compound; space group; system; experimental value; method; remark; electron effective mass m* [m_e]
Zn4Se2STe; Pm; -1.5% biaxial strain in the (010) plane; -; DFT-PBEsol; -; 0.11
K4PbCTe; R3m; -; -; PBE+D3; -; 1.66
Ge6SSe2Te3; C2/m; -; -; DFT-PBEsol; doubtful: the gap is so narrow that the bands may be inverted; 0.10
Li2Si2O5; Ccc2; +3% biaxial strain in the (001) plane, other dimensions held; -; GLLB-SC; -; 0.60
GaBNAs; P-6m2; -; -; r2SCAN+D3(BJ); doubtful: the gap is so narrow that the bands may be inverted; 0.11
alpha-cristobalite SiO2; -; at 6 GPa; SiO2 (amorphous): electron mass = 0.5 m_e (film, tunnelling effective mass, thermally grown thin oxide, Fowler-Nordheim tunnelling); PBE+D3(BJ)-ATM; -; 0.48
Tl3ClBr2; P-6m2; +2.4% biaxial strain in the (0001) plane, other dimensions held; -; DFT-PBEsol; -; 0.30
rhodium oxide Rh2O3; R-3c; +1% biaxial strain in the (10-10) plane; -; DFT-PBEsol; -; 2.67
GeSiO4; C2; -; -; DFT-PBEsol; -; 0.59
Rb2FCl; Pma2; -; -; DFT-PBE; -; 0.49
strontium manganese oxide Sr3Mn2O8; R-3m; -; -; DFT-PBEsol; -; 1.61
InGaZnO4; R3m; -1.5% uniaxial strain along [0001]; unstrained InGaZnO4 (R-3m): electron mass = 0.2 m_e (Seebeck coefficient against carrier density); DFT-PBE; -; 0.20
bismuth scandium oxide BiScO3; P3m1; -; -; DFT-PBEsol; -; 0.33
gallium aluminum nitride Ga2AlN3; Cc; -3% biaxial strain in the (001) plane; -; DFT-PBE; -; 0.23
CaScGaC2; P-4m2; -; -; DFT-PBEsol; -; 1.15
SnGeO4; I41md; +1.5% biaxial strain in the (001) plane; -; DFT-r2SCAN; -; 0.22